Calculated properties

CuPt-ordered In2AsSb, (11-20) biaxial strain, ε = -0.8% | PBEsol | calculated Eg: 0.0 eV; vs measured: InAs0.50Sb0.50 (alloy, zinc blende, F-43m): band gap 0.11 eV (film, 5 K, magneto-infrared transmission)
rhombohedral GaAlO3 (R-3), pressurized to 1.5 GPa | r2SCAN | calculated Eg: 4.9 eV; vs measured: GaAlO3 (alloy, R-3c): band gap 6.45 eV (film, XPS energy-loss onset)
rhombohedral GeSc2SeTe3 (R3m) | r2SCAN+rVV10 | calculated Eg: 0.0 eV
Mo3VTe8 (P-6m2), +3% biaxial strain in the (0001) plane | LDA | calculated Eg: 0.0 eV
trigonal InGaAlP3 (P3m1) | HSE03 | calculated Eg: 1.8 eV
monoclinic GeSn3S5Se3 (Pm), (001) biaxial strain, ε = +0.8% | PBE0@PBE | calculated Eg: 1.8 eV
tetragonal BaSrZr2O6 (P4/mmm), (001) biaxial strain, ε = +3.6% | PBE0@PBE | calculated Eg: 5.5 eV
orthorhombic Fe4PtNi3 (Cmmm) | PBE | calculated Eg: 0.0 eV
ilmenite-type lithium metaniobate | HSE06@PBE | calculated Eg: 5.9 eV; vs measured: LiNbO3 (trigonal, R3c): band gap 4.2 eV (single crystal)
orthorhombic LuVAg (Fmm2), at the lattice parameters of LuVCd | PBE | calculated Eg: 0.0 eV
orthorhombic Mg6CdZnSe8 (Cmmm) | SCAN | calculated Eg: 0.7 eV
tetragonal TiTaRu2 (P4/mmm), +1% uniaxial deformation along [001], cell otherwise fixed | PBE | calculated Eg: 0.0 eV
hexagonal tungsten(IV) selenide (WSe2) (P63/mmc), at the lattice parameters of WS2 | HSE06@PBE | calculated Eg: 1.1 eV; vs measured: unstrained WSe2 (P63/mmc): band gap 1.2 eV (indirect)
hexagonal titanium(IV) oxide (TiO2) (P6222), (10-10) biaxial strain, ε = -1% | GLLB-SC | calculated Eg: 5.8 eV; vs measured: unstrained TiO2 (phase not stated): band gap 2.9 eV
trigonal RbTlSnF6 (P3m1), at the lattice parameters of CsTlSnF6 | HSE06@PBE | calculated Eg: 6.2 eV
zinc-blende carborundum, uniaxial strain ε = +1% along [001] | HSE06@PBE | calculated Eg: 2.2 eV; vs measured: unstrained SiC (3C, F-43m): band gap 2.2 eV (bulk)
trigonal NbMoS2Se2 (P3m1) | GFN1-xTB (tight binding) (remark: doubtful: it relaxed to a cell whose proportions differ from the given one's by over 8%) | calculated Eg: 0.0 eV
monoclinic Al8Te3Se3S2 (Pm) | PBE0@PBE | calculated Eg: 2.2 eV
monoclinic Pt2Ni2GeSi3 (Pm), (001) biaxial strain, ε = -1.6% | r2SCAN | calculated Eg: 0.0 eV
germanium(II) selenide (GeSe), two-dimensional (2D) nanosheet | PBEsol | calculated Eg: 0.8 eV
3R-MoS2 (R3m) | GW (G₀W₀@PBE) | calculated Eg: 1.2 eV
trigonal copper indium phosphorus selenide (CuInP2Se6) (P-31c), (0001) biaxial strain, ε = +1.5% | r2SCAN0 (remark: doubtful: the step to a band edge, which was taken from another method's bands, may not hold here) | calculated Eg: 2.0 eV
NaLiSb2F12 (R-3m) | PBE+D3(BJ) | calculated Eg: 5.0 eV
tetragonal MnFeCo2 (I-4m2), at the lattice parameters of MnFePt2 | r2SCAN+rVV10 | calculated Eg: 0.0 eV
rhombohedral Li2BiNbO6 (R-3), at the lattice parameters of Li2TaNbO6 | HSE06 | calculated Eg: 3.2 eV
monoclinic Ge2SSe (Cc) | HSE03 | calculated Eg: 1.3 eV; vs measured: Ge2SSe (alloy, Pnma): band gap 1.28 eV (optical absorption)
monoclinic Ge2Si (C2/m), (010) biaxial strain, ε = -0.5% | HSE06@PBE | calculated Eg: 0.9 eV
AgCl (P63mc) | PBE | calculated Eg: 1.2 eV; vs measured: AgCl (Fm-3m): band gap 3.0 eV
chalcopyrite lithium indium ditelluride, (001) biaxial strain, ε = +4.5% | PBEsol | calculated Eg: 1.3 eV; vs measured: unstrained LiInTe2 (tetragonal, I-42d): band gap 1.5 eV (direct)
tetragonal CoNi3 (P4/mmm) | rSCAN | calculated Eg: 0.0 eV
tetragonal Ta5Ge3 (I4/mcm), at the lattice parameters of Mo5Ge3 | PBEsol | calculated Eg: 0.0 eV; vs measured: unstrained Ta5Ge3 (α, I4/mcm): band gap 0 eV (metallic, no gap)
monoclinic TiZrTe4 (P2/m), uniaxial strain ε = -1.2% along [010] | LDA | calculated Eg: 0.0 eV